DFT results

With PET-OMat-S (machine-learned potential), we obtain for Mn3Co4Ge (I4/mmm, tetragonal) (remark: without LO-TO splitting) a top zone-centre optical mode of 293 cm-1. With MACE-MPA-0 (machine-learned potential), we obtain for As3AlN4 (R3m, rhombohedral) (remark: without LO-TO splitting) a top zone-centre optical mode of 723 cm-1. Calculations on In2GaAlP4 (P3m1) with GAM (remark: without LO-TO splitting) yield a top zone-centre optical mode of 430 cm-1. Calculations on CsOsF6 (R-3m, rhombohedral) (using the FrOsF6 cell parameters) with HSE06 (remark: without LO-TO splitting) yield a top zone-centre optical mode of 690 cm-1. With r²SCAN, we obtain for LaMnFeGe2 (I-4m2) (on the lattice of LaMnFeSi2) (remark: doubtful: a control may not isolate what it is meant to, or may not be quite as described; without LO-TO splitting) a top zone-centre optical mode of 274 cm-1. Calculations on CuAgGeS2Te (Cm) (+3% biaxial strain in the (010) plane, other dimensions held) with PET-MAD-S 1.6 (machine-learned potential) (remark: without LO-TO splitting) yield a top zone-centre optical mode of 334 cm-1. With PBEsol, we obtain for cubic AlAs (ε_biax = -1.5% in the (001) plane) (remark: without LO-TO splitting) a top zone-centre optical mode of 362 cm-1. Experiment gives unstrained AlAs (zinc blende, F-43m) a highest zone-centre phonon of 363 cm⁻¹ (Raman). Calculations on KAg3ZrSe4 (P-43m, cubic) ([110] axis strained uniaxially by +0.8%) with r²SCAN (remark: without LO-TO splitting) yield a top zone-centre optical mode of 283 cm-1.